First-principles data

DFT-PBEsol gives As-site P (site 3 of 4) in ordered GaAs0.8Sb0.2 (Cm) (1/12 substitution) a lattice parameter a of 13.44 Å, a b-axis lattice constant of 4.056 Å, a c lattice constant of 9.928 Å, a mean dopant–neighbour distance over the 4 closest atoms of 2.384 Å and a relative change in mean atomic volume of -0.817 %.
DFT (LDA) predicts that wurtzite SnC (11-20) (P63mc) (H-passivated thin film, t = 5.3 Å) has a CBM depth below vacuum of 2.26 eV.
DFT (r2SCAN) predicts that a neutral Hf-on-Nb antisite in HfNbC2 (P4/mmm) (32-atom cell) has an average displacement of first-nearest-neighbor atoms away from the defect site of 0.020 Å and a largest displacement of a host atom of 0.022 Å.
DFT-PBE predicts that neutral interstitial O in MoN (P63/mmc) (32-atom supercell) has a largest displacement of a host atom of 0.510 Å.
DFT (r2SCAN) predicts that HfPtGe2 (100) (Pmn21) (7.6 Å thick film) has a surface energy γ of 1.48 J m⁻².
DFT-PBEsol predicts that the (110) surface of Sc3In2N5 (I4/mmm) (6.8 Å film) has a VBM depth below vacuum of 4.14 eV.
PBE+D3(BJ) gives 3R-TaS2 a lattice parameter a of 3.301 Å, a c lattice constant of 17.84 Å, a calculated density of 7.253 g cm⁻³, a nearest-neighbor distance averaged over all atoms of 2.468 Å and an average layer-to-layer distance of 5.946 Å. Experiment gives it a = 3.32, c = 17.9 Å (3R). Experiment gives TaS2 (hexagonal, P63/mmc) a density of 6.86 g/cm³.
WC predicts that Al-site Cd in Rh3Al (P63/mmc) (1/6 substitution) has a DOS within ~0.4 eV of EF of 1.032 states/eV per atom.
DFT (r2SCAN) gives Y8BiSb3S6 (P-6m2) (remark: doubtful: it includes the strain energy of another functional's geometry) an Y4Sb2S3–Y4Bi2S3 mixing energy (P-6m2 endmembers as reference) of 4.661 meV atom⁻¹.
r2SCAN+D3(BJ) predicts that a neutral Ge vacancy defect in ordered WGe0.5Si1.5 (Amm2) (36-atom host supercell, chemical potentials taken from the elemental phases) (remark: doubtful: it includes the strain energy of another functional's geometry) has an E_f of 2.11 eV.
DFT (r2SCAN) predicts that Al-site Mg in A15 Nb3Al (12.5% Mg doping) has a lattice parameter a of 5.191 Å, a mean dopant–neighbour distance over the 12 closest atoms of 2.957 Å and a relative change in mean atomic volume of 0.619 %.
DFT (r2SCAN) gives Se-site As in a sheet of NbSe2 (biaxial strain ε∥ = -0.75%, As doping level 12.5%) a DOS within ~0.4 eV of EF of 0.700 states/eV per atom.
PET-OMat-S (machine-learned potential) gives NaCl-type LaS a volume per atom of 25.4 A^3/atom. In experiments on it, the volume is 25.08 Å³/atom (diffraction).
RPBE+D3 gives the (110) surface of MgO (Fm-3m) (10.4 Å film) a calculated lowest direct bandgap of 2.112 eV. As measured, bulk MgO (rocksalt, Fm-3m) has a band gap of 7.77 eV (300 K).
PBE0@PBE predicts that a two-dimensional crystal of InSbTe3 has a calculated VBM–CBM gap of 1.13 eV.
DFT-PBEsol predicts that rhombohedral AlF3 (10-10) (5.7 Å thick film) has a VBM depth below vacuum of 9.88 eV.
DFT-PBEsol gives fluorite-type NiSi2 a formation energy from the elements of -0.45 eV/atom. Experimentally, NiSi2 (Fm-3m) has a formation enthalpy of -20.7 kcal/mol (CaF2 type).
PBE+D3(BJ) predicts that ZrSeTe (P3m1) has a lattice parameter a of 3.801 Å, a c lattice constant of 6.346 Å, a calculated density of 6.229 g cm⁻³, a nearest-neighbor distance averaged over all atoms of 2.749 Å and an average layer-to-layer distance of 6.346 Å.
DFT-PBEsol gives a neutral Zr vacancy (next to 3 C and 3 N) in Zr3CN2 (P-3m1) (24-atom cell, from the pure elements) an E_f of 5.80 eV.
DFT-PBEsol gives a neutral Cd vacancy defect (site 4 of 4) in Cd2ZnSe2Te (Cm) (36-atom supercell) (remark: doubtful) a net spin magnetisation per cell of 0.273 Bohr magnetons and a highest spin magnetic moment among all atomic sites of 0.036 Bohr magnetons.
RPBE gives C-site N in Ti3AlC2 (P63/mmc) (1/16 substitution) (remark: doubtful: it includes the strain energy of another functional's geometry) a substitution energy of -1.98 eV.
MACE-MPA-0+D3(BJ) (machine-learned potential) gives corundum-type Ga2O3 a volume per atom of 9.8 A^3/atom. When Ga2O3 (C2/m) is measured, the volume is 10.44 Å³/atom (273 K, diffraction).
DFT-PBEsol predicts that δ-Ni3Sb (100) (4.2 Å thick film) has a work function of 4.65 eV.
DFT-PBE gives AuCuSn8 (C222) a volume per atom of 25.5 A^3/atom.